Computed values

At the MACE-MPA-0+D3(BJ) (machine-learned potential) level, Pb2HfZrO6 (I4mm) (remark: without LO-TO splitting) shows a highest phonon wavenumber at q = 0 (without LO–TO splitting) of 789 cm^-1.
At the DFT-LDA level, CaMnPb (P4/nmm) (remark: not the ground state; without LO-TO splitting) shows a highest phonon wavenumber at q = 0 (without LO–TO splitting) of 198 cm^-1.
At the DFT (PBE) level, CuO (P42/mmc) (+3% shear strain between [110] and [001]) (remark: without LO-TO splitting) shows a highest phonon wavenumber at q = 0 (without LO–TO splitting) of 516 cm^-1. Measurements on unstrained CuO (monoclinic tenorite, C2/c) find a highest zone-centre phonon of 633.5 cm⁻¹ (powder, in situ Raman).
At the PET-OMat-S+D3(BJ) (machine-learned potential) level, Cd2SeTe (R3m) ((0001) in-plane biaxial strain of -2.4%) (remark: without LO-TO splitting) shows a highest phonon wavenumber at q = 0 (without LO–TO splitting) of 181 cm^-1.
According to DFT (PBEsol), delta′-NbN (P63/mmc) ((0001) in-plane biaxial strain of +3%, no out-of-plane cell relaxation) (remark: without LO-TO splitting) has a highest phonon wavenumber at q = 0 (without LO–TO splitting) of 612 cm^-1.
At the DFT-LDA level, Hg3S2Se (P-3m1) (remark: without LO-TO splitting) shows a highest phonon wavenumber at q = 0 (without LO–TO splitting) of 217 cm^-1.
According to PET-OMat-S+D3(BJ) (machine-learned potential), CdPbSeTe (Pmm2) (cell parameters taken from CdHgSeTe) (remark: without LO-TO splitting) has a highest phonon wavenumber at q = 0 (without LO–TO splitting) of 215 cm^-1.
At the DFT (PBEsol) level, Mg2STe (P3m1) ((0001) in-plane biaxial strain of +1%) (remark: without LO-TO splitting) shows a highest phonon wavenumber at q = 0 (without LO–TO splitting) of 359 cm^-1.